GGA-PBEsol run on CrInTe4 (P2/m), -4.5% uniaxial strain along [010] finished: volume = 26.7 Å3/atom
LDA run on L12 ScGa3 (Pm-3m) finished: volume = 16.0 Å3/atom [measured: volume 17.17 Å³/atom (diffraction)]
PET-OMat-S (machine-learned potential) run on TaPd₉Ga₂ (P4/mmm, #123) finished: volume = 15.3 Å3/atom
r²SCAN run on ScAgTeSe (P2/m, #10) finished: volume = 24.5 Å3/atom
GGA-PBEsol run on Pd5SnPb (P4/mmm) finished: volume = 17.5 Å3/atom
r2SCAN+rVV10 run on HfSnPt₂Se₈ (P2/m, #10), ε_biax = -1.5% in the (001) plane finished: volume = 23.5 Å3/atom
PET-OMAD-S (machine-learned potential) run on Ge5Se5S (Cm) finished: volume = 21.5 Å3/atom
r2SCAN+rVV10 run on Hf₅PbSe₈ (C2/m, #12), ε_biax = +2% in the (100) plane finished: volume = 23.7 Å3/atom
r2SCAN+D3(BJ) run on TlGaSTe (P3m1, #156), ε_biax = +1% in the (0001) plane finished: volume = 29.2 Å3/atom
GGA-PBEsol run on InNi4 (Immm), spins alternating (010) planes finished: volume = 12.1 Å3/atom
SCAN run on Mg₇Tl (P-6m2, #187) finished: volume = 22.1 Å3/atom
GGA-PBEsol run on CrPt (Pmma, #51), ε_biax = -2% in the (001) plane finished: volume = 12.9 Å3/atom
LDA run on PbO (Fm-3m) finished: volume = 16.7 Å3/atom [measured: PbO (P4/nmm): volume 19.83 Å³/atom (295 K, diffraction)]
r²SCAN run on AuCd₅ (P2₁/m, #11) finished: volume = 21.0 Å3/atom
SevenNet-0 (machine-learned potential) run on Ti6Al2O (Fm-3m) finished: volume = 15.0 Å3/atom
SevenNet-0 (machine-learned potential) run on Ba₂Y₂O₅ (P4/mmm, #123) finished: volume = 18.6 Å3/atom
r2SCAN+SOC run on W₃Au (Pm-3n, #223), -0.8% strain applied along the [111] axis finished: volume = 16.0 Å3/atom
PET-OMat-S (machine-learned potential) run on chromium diantimonide (Pnn2, #34) finished: volume = 23.7 Å3/atom [measured: CrSb2 (Pnnm): volume 22.59 Å³/atom (diffraction)]
GGA-PBEsol run on antiperovskite Sc3InN (Pm-3m) finished: volume = 17.2 Å3/atom [measured: volume 17.60 Å³/atom (diffraction)]
OFR2 run on Sr₂Sc₂O₅ (Pbam, #55), under an applied pressure of 6 GPa finished: volume = 13.4 Å3/atom
HSE run on Ca₂H₃Br (P-3m1, #164) finished: volume = 15.2 Å3/atom
vdW-DF-cx run on BaLa₂Ir (R-3m, #166), ε_biax = -0.5% in the (0001) plane finished: volume = 36.5 Å3/atom
HSE run on Sc4CoAg2Ga (R-3m) finished: volume = 18.5 Å3/atom
rev-vdW-DF2 run on ZrMo₃S₆Te₂ (P3m1, #156) finished: volume = 20.6 Å3/atom